Simulation summary

tetragonal GaAuTe<sub>2</sub> [No. 122] was studied in HSE06, where its calculated direct gap E<sub>g</sub>^dir equals 0.19 eV. CsAu [P63/mmc] was studied in r2SCAN+rVV10, where its shear elastic modulus equals 9 GPa and its modulus of elasticity in tension equals 23 GPa. orthorhombic DyCsSiS<sub>4</sub> [No. 19] was studied in r2SCAN+rVV10, where its shear elastic modulus equals 15 GPa and its modulus of elasticity in tension equals 39 GPa. Within r2SCAN+rVV10, Mg3W3Si4O10S6F2 [P-1] is found to have a shear elastic modulus of 39 GPa and a modulus of elasticity in tension of 99 GPa. Zr2V2C3 [C2/m] was studied in r2SCAN, where its mass density equals 6.12 g/cc, its signed distance to the hull of all other phases (positive above) equals 4 meV/atom, its atomization energy per atom equals 7.04 eV atom⁻¹ and its electronic DOS g(E<sub>F</sub>) equals 0.40 per eV per atom. orthorhombic Mo<sub>2</sub>V<sub>2</sub>O<sub>11</sub> [No. 44] was studied in r2SCAN+rVV10, where its mass density equals 4.24 g/cc, its signed distance to the hull of all other phases (positive above) equals 37 meV/atom and its atomization energy per atom equals 5.80 eV atom⁻¹. Na2TiSe3 [C2/m] was studied in HSE06, where its calculated direct gap E<sub>g</sub>^dir equals 1.78 eV. Within HSE06, orthorhombic PbZnCs<sub>2</sub> [No. 63] is found to have an atomic volume of 46.5 Å^3/atom. Within HSE06, triclinic Ti<sub>3</sub>Lu<sub>4</sub>O<sub>12</sub> [No. 1] is found to have a calculated direct gap E<sub>g</sub>^dir of 4.68 eV. monoclinic NiPbNa<sub>2</sub>O<sub>4</sub> [No. 15] (double counting: following, kelvin: 600) was studied in r2SCAN+DMFT at 600 K, where its minimum of the magnetic-ion character at the VBM and at the CBM (DMFT, 0 if gapless or if the gap is set by a wide band) equals 1 %. Within r2SCAN+rVV10, the monoclinic BaY<sub>2</sub>O<sub>2</sub>F<sub>6</sub>(001) surface [No. 12] is found to have a specific surface energy of 0.72 J m⁻². Within r2SCAN, Ti4SiN3 [P63/mmc] is found to have a r2SCAN electron-phonon resistivity at 300 K in the lowest-resistivity direction, including any SOC correction of 35.71 uOhm cm. tetragonal Os<sub>4</sub>NbLu<sub>3</sub> [No. 123] was studied in r2SCAN+rVV10, where its shear elastic modulus equals 90 GPa and its modulus of elasticity in tension equals 233 GPa. Within r2SCAN+D4, for the best-conducting or the mean polarisation, trigonal Hg<sub>9</sub>Y<sub>2</sub>Ge<sub>4</sub>F<sub>24</sub> [No. 147] (remark: above a zero of ε1 at 1.09 eV that is too damped to count) is found to have a lowest plasmon energy ħω_p (highest-conductivity or averaged polarization) of 4.53 eV. the tetragonal Sc<sub>6</sub>ZnN<sub>4</sub>(114) surface [No. 139] was studied in r2SCAN, where its specific surface energy equals 1.49 J m⁻². orthorhombic ScTbGeSiH<sub>2</sub> [No. 38] was studied in r2SCAN, where its E<sub>form</sub> equals -0.71 eV atom⁻¹. monoclinic V<sub>3</sub>Nb<sub>3</sub>O<sub>8</sub> [No. 10] was studied in r2SCAN+U, where its maximum local moment m<sub>max</sub> equals 2.22 μB, its μ_0M_s equals 0.00 T and its min(E<sub>non</sub>-FM) − E<sub>FM</sub> equals -85 meV per magnetic atom. Within r2SCAN+U, Mg4VO5 [I4/m] (temperature: 300, grain: 20) (remark: without scattering by spins) is found to have a largest principal value of the r2SCAN+U BTE lattice thermal conductivity tensor at 300 K of 33.97 W m-1 K-1, an average lattice thermal conductivity of the isotopically pure crystal at 300 K (BTE, r2SCAN+U) of 35.03 W m-1 K-1, a lattice thermal conductivity along the a axis at 300 K from the Boltzmann transport equation with r2SCAN+U of 32.99 W m-1 K-1, a r2SCAN+U phonon thermal conductivity in the b direction at 300 K from the Boltzmann transport equation of 32.99 W m-1 K-1 and a c-axis lattice thermal conductivity at 300 K from the Boltzmann transport equation with r2SCAN+U of 33.97 W m-1 K-1. cubic Hg<sub>4</sub>Zr<sub>3</sub>Er [No. 229] was studied in r2SCAN (remark: 4f levels left out), where its calculated energy band gap equals 0.00 eV. Within r2SCAN, hexagonal VTiB<sub>4</sub> [No. 191] is found to have an E<sub>form</sub> of -0.94 eV atom⁻¹. Within Boltzmann equation in r2SCAN, kesterite-type ZnCu<sub>2</sub>GeS<sub>4</sub> is found to have a ratio of coherence conductivity κ<sub>c</sub> to total lattice thermal conductivity κ<sub>L</sub> at 300 K (BTE with the r2SCAN functional) of 2.00 %, a lattice thermal conductivity anisotropy ratio κ<sub>max</sub>/κ<sub>min</sub> at 300 K (BTE, r2SCAN) of 1.02, a minimum principal component of κ<sub>ph</sub>(300 K) from the BTE at the r²SCAN level of 8.15 W m-1 K-1, a mean relative spectral width of the phonon modes at 300 K from Boltzmann transport theory at the r²SCAN level of 2.90 % and an average κ<sub>L</sub> at 300 K (BTE, r2SCAN) of 8.24 W m-1 K-1. AgZn2GaTe4 [I-42m] (temperature: 900, bands: hse06, carriers: electrons, doping: 19) was studied in strained cells' stresses (r2SCAN+rVV10), where its P-wave modulus M as provided to AMSET equals 78 GPa. Within r2SCAN+rVV10, monoclinic CaI<sub>2</sub>O<sub>6</sub> [No. 4] is found to have a calculated energy band gap of 4.12 eV. roquesite (InCuS<sub>2</sub>) was studied in r2SCAN, where its E<sub>form</sub> equals -0.64 eV atom⁻¹. In experiments on it, the formation enthalpy is -222 kJ/mol (give or take 0.034, from 902 to 1,110 K, by Knudsen-cell mass spectrometry).